crystal  space group  system  theory  result  experimental value
NbRhAg2  P4/mmm  -  PET-OMAD-S (machine-learned potential)  lowest optical phonon at the zone centre (negative if imaginary) 84.06 cm⁻¹  -
Rb4MgP2  R-3m  -  DFT (LDA)  lowest optical phonon at the zone centre (negative if imaginary) 36.55 cm⁻¹  -
NaBeAs  P-6m2  -  DFT-PBEsol  volume 19 Å³/atom  NaBeAs (P63/mmc): volume 18.85 Å³/atom (diffraction)
TiIrRhPt  Pmmm  -1.5% [100] uniaxial strain  DFT-PBEsol  lowest optical phonon at the zone centre (negative if imaginary) 124.6 cm⁻¹  -